Simulation summary

When monoclinic Al2In2P3Sb (Cm) is calculated with B1WC, the calculated direct gap Eg,dir is 1.440 eV.

When orthorhombic GaAgSSe (I2_12_12_1) is calculated with evGW0@PBEsol, the calculated direct gap Eg,dir is 1.631 eV. In experiments on GaAgSSe (alloy, I-42d), the band gap is 2.33 eV (nanostructure, UV-vis absorption edge extrapolation).

When Tl3ClBr2 (P-3m1) is calculated with r2SCAN, the calculated direct gap Eg,dir is 2.553 eV.

When rhombohedral AgLuSSe (R-3m) ((11-20) in-plane biaxial strain of +3%, no out-of-plane cell relaxation) is calculated with r2SCAN, the calculated direct gap Eg,dir is 1.717 eV.

We ran PBE0 on trigonal In2NP (P3m1) (at 1.5 gigapascals) and found that its calculated direct gap Eg,dir is 0.421 eV.

When rhombohedral InScS2 (R-3m) is calculated with HSE06, the calculated direct gap Eg,dir is 2.191 eV and the relative total energy (R3m phase taken as zero) is -6.32 meV/atom.

When trigonal Zn2SSe (P3m1) (+1.5% uniaxial strain parallel to [0001]) is calculated with HSE06, the calculated direct gap Eg,dir is 2.580 eV.

When monoclinic SnZnNa2SeS3 (Cm) is calculated with HSE06, the calculated direct gap Eg,dir is 2.206 eV.

We ran AM05 on Ta3N5 (Cmcm) (+0.75% biaxial strain in the (010) plane) and found that its calculated direct gap Eg,dir is 1.384 eV.

We ran PBEsol on orthorhombic TiSi3O8 (Cmmm) and found that its calculated direct gap Eg,dir is 1.746 eV.

When Mg3N2 (P63/mmc) is calculated with DD-RSH-CAM, the calculated direct gap Eg,dir is 2.903 eV. As measured, Mg3N2 (anti-bixbyite, Ia-3) has a band gap of 2.8 eV.

When rhombohedral GaLaF6 (R-3) (constrained to the LaRhF6 lattice) is calculated with AM05 (remark: doubtful: it relaxed to a cell whose proportions differ from the given one's by over 8%), the calculated direct gap Eg,dir is 6.671 eV.

We ran r2SCAN0 on W3MoS3Se5 (P3m1) (at 1.5 GPa) and found that its calculated direct gap Eg,dir is 1.951 eV.

When monoclinic Au3AgLi4O4 (C2/m) is calculated with PBEsol, the calculated direct gap Eg,dir is 1.012 eV.

We ran HSE06 on LiScPtSn (F-43m) (+2% biaxial strain in the (001) plane) and found that its calculated direct gap Eg,dir is 1.668 eV.

When Mg2Pb3S3Se2 (R-3m) (+2% biaxial strain in the (10-10) plane) is calculated with HSE06, the calculated direct gap Eg,dir is 1.483 eV, the strain-induced change in total energy is 6.007 meV/atom and the avg. in-plane stress (+ = tension) is 1.968 GPa.